{"compound": "(001) Mg4RhPt surface", "space_group": "P4/mmm", "method": "RPBE", "RPBE adsorption energy of H [eV]": -0.19, "CO adsorption energy (RPBE) [eV]": -0.53, "relative adsorption energy E_ad(H) − E_ad(CO) at the RPBE level [eV]": 0.34}
{"compound": "ZrSi3", "space_group": "Cmcm", "system": "spin-unpolarized", "method": "r²SCAN", "average volume per atom [Å3/atom]": 18.0}
{"compound": "Na2ZrCl6", "space_group": "R-3", "method": "HSE", "calculated minimum vertical gap between the valence and conduction bands [eV]": 4.95}
{"compound": "ThUSb2", "space_group": "P4/mmm", "method": "r²SCAN", "crystal density [g/cm3]": 9.16, "energy above the convex hull of competing phases [meV per atom]": -3, "cohesive energy per atom [eV per atom]": 5.04, "DOS(E_F) [per eV per atom]": 0.58}
{"compound": "In2ZrI6", "space_group": "P21/c", "system": "gap: HSE06, wavelength: 589, thickness: 500", "method": "PBE with spin-orbit coupling, by independent particles and with the shift to HSE06's gap", "IPA optical dielectric constant including spin-orbit interaction": 7.24}
{"compound": "YThN2", "space_group": "R-3m", "method": "r²SCAN", "crystal density [g/cm3]": 9.03, "cohesive energy per atom [eV per atom]": 6.73, "DOS(E_F) [per eV per atom]": 0.27}
{"compound": "CaGeSi3O9", "space_group": "P-6c2", "method": "r²SCAN", "average volume per atom [Å3/atom]": 12.1}
{"compound": "Hf2WC3", "space_group": "C2/m", "method": "r²SCAN", "crystal density [g/cm3]": 13.75, "energy above the convex hull of competing phases [meV per atom]": 83, "cohesive energy per atom [eV per atom]": 7.96, "DOS(E_F) [per eV per atom]": 0.27}
{"compound": "ZrCuSi2", "space_group": "P4/nmm", "method": "r²SCAN", "crystal density [g/cm3]": 5.66, "energy above the convex hull of competing phases [meV per atom]": 24, "cohesive energy per atom [eV per atom]": 5.26, "DOS(E_F) [per eV per atom]": 0.36}
{"compound": "NbPtAu", "space_group": "I4mm", "method": "r²SCAN", "E_form [eV per atom]": -0.43}
{"compound": "CdCl2", "space_group": "Pnnm", "experiment": "CdCl2 (R-3m): formation enthalpy -391.5 kJ/mol, or -1.353 eV/atom (298 K)", "method": "r²SCAN+D4", "E_form [eV per atom]": -1.40}
{"compound": "NiHg", "space_group": "Pm-3m", "system": "(110) surface, no spin", "method": "GGA-PBE", "surface formation energy [J/m^2]": 0.83}
{"compound": "CaBeSi", "space_group": "P4/nmm", "method": "r²SCAN+rVV10", "crystal density [g/cm3]": 2.37, "energy above the convex hull of competing phases [meV per atom]": 76, "cohesive energy per atom [eV per atom]": 4.00, "DOS(E_F) [per eV per atom]": 0.10}
{"compound": "Er4Cu(C2O4)2(HPO3)4(OH)·7H2O", "space_group": "P1", "method": "r²SCAN", "crystal density [g/cm3]": 3.69, "energy above the convex hull of competing phases [meV per atom]": 131}
{"compound": "Ru (10-11) twin GB + 2 B", "method": "PBE", "GB energy [J/m^2]": -1.11, "W_sep [J/m^2]": 4.58, "embrittlement energy [eV per solute]": 0.740}
{"compound": "Ru: the Ru(0001) surface with 1 N, 1 O, 1 Ru and 1 H added, structure 3b9266", "method": "r²SCAN", "energy relative to the starting structure [eV]": 0.25}
{"compound": "Na2HfO3", "space_group": "C2/c", "method": "HSE", "calculated minimum vertical gap between the valence and conduction bands [eV]": 6.39}
{"compound": "Lu2CCl2", "space_group": "R-3m", "method": "optB86b-vdW", "E_form [eV per atom]": -1.72}
{"compound": "(112) HfPtGe surface", "space_group": "Pnma", "method": "r²SCAN", "vacuum work function [eV]": 4.49}
{"compound": "Ba3Cu2H8", "space_group": "R-3m", "method": "the study of doping limits (r²SCAN, against HSE06's band edges)", "E_F − E_V at the p-type doping limit [eV]": 1.42, "n-type doping limit below the CBM [eV]": 0.81, "higher of the two doping limits, each measured into the gap from its band edge [eV]": 1.42}
{"compound": "CuHgSBr", "space_group": "Pbam", "method": "the study of doping limits (r²SCAN, against HSE06's band edges)", "n-type doping limit below the CBM [eV]": 0.64, "E_F − E_V at the p-type doping limit [eV]": 0.10}
{"compound": "Pd6InPo2", "space_group": "I4mm", "method": "r²SCAN", "average volume per atom [Å3/atom]": 19.7}
{"compound": "NaSr3NbO6", "space_group": "R-3c", "method": "r²SCAN", "calculated minimum vertical gap between the valence and conduction bands [eV]": 3.90}
{"compound": "LaHCl", "space_group": "P4/nmm", "method": "r²SCAN", "E_form [eV per atom]": -1.53}
{"compound": "α-YSF", "space_group": "P4/nmm", "method": "r²SCAN", "incompressibility [GPa]": 114}
{"compound": "(101) BaAl4 surface", "space_group": "I4/mmm", "method": "GGA-PBE", "vacuum work function [eV]": 2.52}
{"compound": "half-Heusler HfCoSb", "space_group": "F-43m", "method": "r²SCAN+rVV10", "net magnetization [μ_B/atom]": 0.00}
{"compound": "Y2Be2SiO7", "space_group": "P-421m", "experiment": "volume 10.50 Å³/atom (diffraction)", "method": "LDA", "average volume per atom [Å3/atom]": 10.1}
{"compound": "trimethylsilyl compound Me3Si–N(CC(F)(F)F)CC(F)(F)F at 100 °C", "method": "PBE-D3", "oxide-surface transition-state energy [eV]": 0.75, "reaction energy ΔE on oxide [eV]": -0.67, "log₁₀(selectivity for oxide)": 4.05}
{"compound": "GaAlSe2", "space_group": "R3m", "method": "HSE06+D3", "calculated minimum vertical gap between the valence and conduction bands [eV]": 2.42, "crystal density [g/cm3]": 4.45, "energy above the convex hull of competing phases [meV per atom]": 49}
{"compound": "(001) ScNi3Ru3P4 surface", "space_group": "Pm", "method": "PET-MAD (on structures that it relaxed, not DFT)", "dissociative adsorption barrier of gas-phase CO (MLIP, on MLIP-relaxed structures) [eV]": 0.60, "MLIP activation barrier E_a for dissociation of adsorbed CO at MLIP-optimized geometries [eV]": 2.58}
{"compound": "SnNbS2", "space_group": "P-3m1", "method": "r²SCAN", "net magnetization [μ_B/atom]": 0.00}